DFT results

With DFT (PBE), we obtain for a two-dimensional crystal of Ga6SeS5 (remark: doubtful) an E_vac − E_VBM of 6.24 eV. With DFT (LDA), we obtain for a sheet of CuSnO2 [P4mm] (2 layers) an energy of cleavage of 0.24 J m-2. With PBE0@PBE, we obtain for a sheet of InS [P-6m2] (4 layers) a calculated band gap of 2.36 eV. Experiment gives bulk InS (Pnnm) a band gap of 1.9 eV (single crystal, 300 K, optical measurements). Calculations on NiPd2Co [P-6m2] with DFT (PBE) yield a N(E) within ~0.4 eV of E_F of 1.380 states/eV per atom, a degree of spin polarisation around E_F of -71.35 % and a maximum spin magnetic moment on a single atom of 1.987 μB. Calculations on a two-dimensional crystal of SnGeS2Te2 with DFT (PBE) (remark: doubtful) yield an E_vac − E_F of 5.19 eV. With DFT (r2SCAN), we obtain for Zr5CN4 [C2/m] a N(E) within ~0.4 eV of E_F of 0.284 states/eV per atom. Calculations on the (100) surface of β-Ga2O3 [C2/m] (6.0 Å film) with PET-MAD-S 1.6 (machine-learned potential) yield a γ_surf of 0.62 J m-2. Calculations on GaAl3SbAs3 [Amm2] with PET-OMat-S (machine-learned potential) yield a G_H of 35.26 GPa, a Young's modulus (Voigt–Reuss–Hill average) of 88.05 GPa, a Γ-point frequency of the computational cell's topmost phonon branch of 357.1 1/cm, a GaAl3As4–GaAl3Sb4 mixing energy (Amm2 endmembers as reference) of 35.55 meV per atom, a Hill-averaged Poisson ratio of 0.248 and an estimated Vickers hardness (empirical correlation) of 5.325 GPa. With DFT (PBE), we obtain for the (11-20) surface of LaY [P-6m2] (8.9 Å film) (remark: doubtful: it includes the strain energy of another functional's geometry) a γ_surf of 0.82 J m-2. Calculations on the Li3LaCSe(11-20) surface [P3m1] (10.1 Å thick film) with HSE06@PBE yield an E_vac − E_VBM of 3.25 eV. Calculations on MgZn2CdO4 [Pm] with DFT (PBE) yield an effective mass of electrons of 0.16 m_e. Calculations on silicon substituting for aluminum (site 2 of 2) in GaAl2N3 [P3m1] (1 of 8 replaced) with DFT (PBEsol) (remark: doubtful) yield a net spin magnetisation per cell of 0.165 μB and a maximum spin magnetic moment on a single atom of 0.004 μB. Calculations on GaAlP2 [Pmc21] with DFT (PBEsol) yield a bulk modulus B_0 of 86 GPa. Calculations on tin substituting for phosphorus (next to 1 Al and 3 Ga) in Ga2AlP2As [P3m1] (25% Sn substitution) with DFT (r2SCAN) (remark: doubtful) yield a net spin magnetisation per cell of 0.306 μB and a maximum spin magnetic moment on a single atom of 0.078 μB. With PBE0@PBE, we obtain for the dicesium telluride(010) surface [Pnma] (8.6 Å thick film) a calculated band gap of 2.82 eV. When Cs2Te (Pnma) is measured, the band gap is 3.2 eV (p-type). Calculations on silver substituting for cadmium in Nb2Cd3P4 [P-43m] (1 of 12 replaced) with DFT (r2SCAN) yield an a of 5.828 Å, a mean dopant-site bond length (CN = 4) of 2.462 Å and a relative change in volume per atom of -0.519 %. Calculations on a neutral magnesium antisite on the sulfur site (next to 1 Mg and 3 Zn) in CdMgZn2S4 [P3m1] (32-atom cell, μ_i = μ_i(pure element)) with DFT (LDA) (remark: doubtful: it includes the strain energy of another functional's geometry) yield a defect formation enthalpy ΔH_f of 5.06 eV. Calculations on the (010) surface of Sc2TiSiO7 [Cm] (8.7 Å film) with HSE03 yield a calculated minimum direct energy gap of 5.438 eV. With DFT (PBE), we obtain for a neutral scandium self-interstitial in lead scandium tantalum oxide [Amm2] (periodic cell with 30 atoms) a calculated largest gap near E_F of 1.013 eV and a calculated energy of the lowest unoccupied state relative to the highest occupied state of 0.000 eV. With DFT (PBEsol), we obtain for dicobalt boride [I4/mcm] an a of 4.915 Å, a unit cell dimension c of 4.192 Å, a density of 8.441 g/cm³, a mean NN distance of 2.105 Å and a minimum interatomic distance of 2.096 Å. In experiments on it, a = 5.014, c = 4.215 Å and the density is 8100 kg/m³. With DFT (PBEsol), we obtain for a neutral niobium monovacancy in yttrium orthoniobate [P21] (periodic cell with 24 atoms) a net spin magnetisation per cell of 1 μB and a maximum spin magnetic moment on a single atom of 0.405 μB. Calculations on a neutral sodium monovacancy (4-fold site) in phase III disodium sulfate (28-atom cell, μ_i = μ_i(pure element)) with RPBE (remark: doubtful: it includes the strain energy of another functional's geometry) yield a defect formation enthalpy ΔH_f of 4.54 eV. With DFT (PBE), we obtain for the YIn2N3(001) surface [Immm] (5.0 Å thick film) a mean NN distance of 2.345 Å, a slab thickness between the outermost nuclei of 3.313 Å and a minimum interatomic distance of 2.322 Å. Calculations on nitrogen substituting for oxygen (next to 1 Cd, 1 Mg and 2 Zn) in MgCdZnO3 [Cmc21] (16.7% N substitution) with DFT (PBE) yield a calculated energy of the lowest unoccupied state relative to the highest occupied state of 0.000 eV.